* AuSiAs (space group R3m), +3% uniaxial strain along [11-20]: DFT (r2SCAN) volume 23.1 Å³ per atom
* Ge3Sn3Se2Te4 (space group C2/m): DFT-LDA volume 26.4 Å³ per atom
* La2PdCuGe2 (space group P-6m2): DFT-LDA volume 21.3 Å³ per atom
* LiZrRuP (space group No. 216): DFT (PBEsol) volume 13.8 Å³ per atom
* Ru3Si (space group P4/mmm): DFT-LDA volume 12.6 Å³ per atom
* Cs2CdS2 (space group No. 72): LC-ωPBE+SOC volume 34.5 Å³ per atom
* anti-ReO3 Cu3N: BLYP volume 14.6 Å³ per atom [expt.: volume 13.87 Å³/atom (diffraction)]
* In5NP2As2 (space group No. 160), P = 1 GPa: DFT (r2SCAN) volume 24.3 Å³ per atom
* Zn2SnSiO6 (space group R3), +1.2% biaxial strain in the (11-20) plane: DFT (PBEsol) volume 10.0 Å³ per atom
* MgHg3ZnS5 (space group No. 160): hybrid DFT (HSE06) volume 24.1 Å³ per atom
* Ca3BAsO3 (space group No. 194): r²SCAN+D4 volume 16.7 Å³ per atom
* Ba2TlSbO6 (space group No. 87), P = 8 GPa: mBEEF volume 14.3 Å³ per atom
* MgScPtAu (space group No. 216): hybrid DFT (HSE06) volume 17.6 Å³ per atom
* Sc6Sn2SiTe3 (space group No. 12), P = 1.5 GPa: DFT (PBEsol) volume 23.3 Å³ per atom
* Ta2NbPt (space group No. 225): rMS-RPBEl volume 16.9 Å³ per atom
* Li2HgSiTe4 (space group I-42m): HISS volume 30.0 Å³ per atom
* Pb5SnS2Te4 (space group Pm), -3.6% biaxial strain in the (100) plane: DFT (PBEsol) volume 29.3 Å³ per atom
* Al2PAs (space group P-4m2), -3% biaxial strain in the (110) plane: GFN1-xTB (tight binding) volume 20.9 Å³ per atom
* TaNb3V4Al4 (space group No. 25): hybrid DFT (HSE06) volume 15.4 Å³ per atom
* TlAuI2 (space group No. 12): DFT (r2SCAN) volume 42.2 Å³ per atom
* Cd2Mg3S3Se2 (space group No. 44): hybrid DFT (HSE06) volume 25.1 Å³ per atom
* Si-III, P = 8 GPa: SG4 volume 16.4 Å³ per atom [expt.: Si (Ia-3) at ambient pressure: volume 18.26 Å³/atom (diffraction)]
* V (space group Im-3m), -1.5% uniaxial strain along [111]: BLYP volume 13.9 Å³ per atom [expt.: unstrained V (Im-3m): volume 13.72 Å³/atom (diffraction)]
* BiCuHfS4 (space group No. 74): DFT (r2SCAN) volume 22.1 Å³ per atom
* SrSnO3 (space group No. 63): PBEsol+D3(BJ) volume 12.9 Å³ per atom [expt.: SrSnO3 (Pnma): volume 13.13 Å³/atom (diffraction)]
* Mg2Cd3S5 (space group R-3m), +2% biaxial strain in the (10-10) plane: DFT (PBEsol) volume 19.3 Å³ per atom
* Hf3AuCu2 (space group No. 123): r²SCAN+SOC volume 17.5 Å³ per atom
* Al5InAs6 (space group No. 162), uniaxial strain ∥ [1-100]: -3%: BEEF-vdW volume 19.5 Å³ per atom
* Ti2GeN (space group No. 194): DFT (r2SCAN) volume 12.7 Å³ per atom
* MgAgCl3 (space group R-3), +4.5% biaxial strain in the (0001) plane: DFT (r2SCAN) volume 23.1 Å³ per atom
* CrCo3 (space group No. 221): PET-OMat-S (machine-learned potential) volume 10.7 Å³ per atom
* YAgSeS (space group P3m1), -1% biaxial strain in the (0001) plane: MS-B86bl volume 24.8 Å³ per atom